Task: estimate the r2SCAN+rVV10 result for the (10-11) surface of CaPbTe2 [R-3m].
Answer: specific surface energy 0.53 J/m^2

Task: estimate the DD-r2SCANH with spin-orbit coupling result for Cd5ZnO6 [C2/m].
Answer: calculated energy gap 1.49 eV
When Cd5ZnO6 (alloy, Fm-3m) is measured, the band gap is 1.09 eV (film, ARPES).

Q: What does r2SCAN give for Si5O2N2 [P2_1]?
A: The cell volume per atom is 15.1 Å³ per atom.

Q: What does r2SCAN give for Sc2CoSi2 [C2/m]?
A: The density is 4.25 g/cm3, the decomposition energy ΔEd (compound minus competing phases) is 3 meV/atom, the atomisation energy per atom is 5.23 eV/atom and the total density of states (TDOS) at EF is 0.55 per eV per atom.